Task: estimate the PET-OMAD-S (machine-learned potential) result for V2AlC MAX phase.
Answer: V/N 11.7 Å^3/atom

Task: estimate the PET-MAD-S 1.6+D3(BJ) (machine-learned potential) result for Sn2S3Se (C2/m).
Answer: V/N 23.7 Å^3/atom

Task: estimate the PBEsol result for Ta3NbP4 (C2).
Answer: V/N 15.5 Å^3/atom

Task: estimate the SevenNet-l3i5 (machine-learned potential) result for InGaAl3As5 (Cm).
Answer: V/N 24.8 Å^3/atom

Task: estimate the PBE result for Ba3SrZr4O12 (Im-3m).
Answer: V/N 15.0 Å^3/atom

Q: What does PBEsol give for phenacite-type Ge3N4?
A: The V/N is 12.4 Å^3/atom.

Task: estimate the PBEsol result for BaNiF4 (Cmc21).
Answer: V/N 14.3 Å^3/atom
As measured, it has a volume of 14.59 Å³/atom (296 K, diffraction).

Task: estimate the MACE-MPA-0+D3(BJ) (machine-learned potential) result for 3R-MoSSe (R3m).
Answer: V/N 18.6 Å^3/atom

Q: What does PBEsol give for corundum-type In2O3 (R-3c)?
A: The V/N is 12.7 Å^3/atom.
In experiments on In2O3 (R-3c), the volume is 12.61 Å³/atom (diffraction).

Q: What does PBEsol give for SrAu2O4 (I41/a)?
A: The V/N is 13.8 Å^3/atom.
As measured, it has a volume of 13.88 Å³/atom (diffraction).

Q: What does PBE+D3(BJ) give for AgInCl4 (C2/m)?
A: The V/N is 25.1 Å^3/atom.

Task: estimate the PET-MAD-S 1.6 (machine-learned potential) result for MoIrCuAl6 (I4mm).
Answer: V/N 17.1 Å^3/atom

Task: estimate the optB86b-vdW result for Si3Ge5 (P1).
Answer: V/N 20.5 Å^3/atom

Task: estimate the SevenNet-0+D3(BJ) (machine-learned potential) result for Sr3Ca2O5 (C2/m).
Answer: V/N 15.8 Å^3/atom

Task: estimate the MEAM (force field) result for MgAl (Fd-3m).
Answer: V/N 19.9 Å^3/atom

Q: What does r2SCAN give for Sn (Fm-3m)?
A: The V/N is 27.4 Å^3/atom.
In the lab, Sn (I41/amd) shows a volume of 27.06 Å³/atom (298 K, diffraction).